Formula & Space group & Method & Result & measured \\
\hline
KHgAu$_{5}$S$_{4}$ & P2/m, no. 10 & r²SCAN & optical dielectric constant 4.90; min. optical phonon freq. 7 cm-1; frequency of the highest optical mode at the Γ point (LO–TO splitting included) 354 cm-1; vibrational frequency of potassium moving in phase with its own copies 55 cm-1 & - \\
NbSe$_{2}$Cl$_{2}$ & P-1, no. 2 & r²SCAN & optical dielectric constant 5.67 & - \\
RuP$_{4}$ & C2/c, no. 15 & r²SCAN & optical dielectric constant 15.64; min. optical phonon freq. 142 cm-1; frequency of the highest optical mode at the Γ point (LO–TO splitting included) 573 cm-1; maximum principal refractive index n$_{max}$ 4.17; average Born effective charge of Ru -4.31 e & - \\
Cs2PoSeS & C2/m & r²SCAN & optical dielectric constant 5.99; lowest zone-centre optical mode frequency 20 cm-1; frequency of the highest optical mode at the Γ point (LO–TO splitting included) 229 cm-1; average frequency of the IR-active modes 23 cm-1 & - \\
Cs$_{2}$LiAlF$_{6}$ & Fm-3m, no. 225 & r²SCAN & optical dielectric constant 2.26; lowest zone-centre optical mode frequency -98 cm-1; frequency of the highest optical mode at the Γ point (LO–TO splitting included) 584 cm-1 & - \\
alpha-TeO2 & P41212 & r²SCAN & optical dielectric constant 5.11 & electronic permittivity = 5.38 (alpha, tetragonal paratellurite, single crystal, along c, 300 K, FT-IR reflectance) \\
LiCdSb & F-43m, no. 216 & HSE06 & optical dielectric constant 15.06; lowest zone-centre optical mode frequency 136 cm-1; frequency of the highest optical mode at the Γ point (LO–TO splitting included) 221 cm-1 & - \\
AgBiI$_{4}$ & Imma, no. 74 & r²SCAN & optical dielectric constant 5.98 & - \\
TaOI$_{3}$ & C2/m, no. 12 & r²SCAN & optical dielectric constant 6.14 & - \\
KNbO3 & R-3 & HSE06 & optical dielectric constant 3.38; lowest zone-centre optical mode frequency 119 cm-1; frequency of the highest optical mode at the Γ point (LO–TO splitting included) 821 cm-1 & KNbO3 (Amm2): electronic permittivity = 4.5 (single crystal, at 1060 nm, square of refractive index at 1.06 um) \\
InBrF$_{2}$ & C2/m, no. 12 & r²SCAN & optical dielectric constant 2.77 & - \\
B$_{2}$O$_{3}$ & C2, no. 5 & r²SCAN & optical dielectric constant 2.22 & - \\
CaBiO2I & Cmcm & HSE06 & optical dielectric constant 4.56; lowest zone-centre optical mode frequency 47 cm-1; frequency of the highest optical mode at the Γ point (LO–TO splitting included) 585 cm-1 & - \\
BaSr2SiO5 & I4/mcm & r²SCAN & optical dielectric constant 3.37; lowest zone-centre optical mode frequency 82 cm-1; frequency of the highest optical mode at the Γ point (LO–TO splitting included) 982 cm-1; average frequency of the IR-active modes 171 cm-1 & - \\
Li$_{2}$BaGeSe$_{4}$ & I-42m, no. 121 & r²SCAN & optical dielectric constant 5.18; lowest zone-centre optical mode frequency 65 cm-1; frequency of the highest optical mode at the Γ point (LO–TO splitting included) 348 cm-1; average frequency of the IR-active modes 128 cm-1 & - \\
SrCN2 & I4/mcm & r²SCAN & optical dielectric constant 3.59; lowest zone-centre optical mode frequency 119 cm-1; frequency of the highest optical mode at the Γ point (LO–TO splitting included) 2108 cm-1; average frequency of the IR-active modes 183 cm-1 & - \\
RbNbB$_{2}$O$_{6}$ & Cc, no. 9 & r²SCAN & optical dielectric constant 3.17; lowest zone-centre optical mode frequency 42 cm-1; frequency of the highest optical mode at the Γ point (LO–TO splitting included) 1512 cm-1 & - \\
Mg(ClO2)2 & P-1 & r²SCAN & optical dielectric constant 2.93 & - \\
Zn$_{2}$(NH$_{2}$)F$_{3}$ & C2, no. 5 & r²SCAN & optical dielectric constant 2.70 & - \\
Ba3Ti3O6(BO3)2 & P31m & r²SCAN & optical dielectric constant 4.33; lowest zone-centre optical mode frequency 73 cm-1; frequency of the highest optical mode at the Γ point (LO–TO splitting included) 1375 cm-1; average frequency of the IR-active modes 136 cm-1 & - \\
AsTeI & R3m, no. 160 & HSE06+D3 & optical dielectric constant 14.63; lowest zone-centre optical mode frequency 78 cm-1; frequency of the highest optical mode at the Γ point (LO–TO splitting included) 239 cm-1 & - \\
AgSCN & P6$_{3}$mc, no. 186 & r²SCAN & optical dielectric constant 3.35; lowest zone-centre optical mode frequency 10 cm-1; frequency of the highest optical mode at the Γ point (LO–TO splitting included) 2219 cm-1 & - \\
ZrSnF6 & R-3 & r²SCAN & optical dielectric constant 2.37; lowest zone-centre optical mode frequency 41 cm-1; frequency of the highest optical mode at the Γ point (LO–TO splitting included) 599 cm-1; average frequency of the IR-active modes 102 cm-1 & - \\
LaBiO2Br2 & P21/m & r²SCAN & optical dielectric constant 4.89 & - \\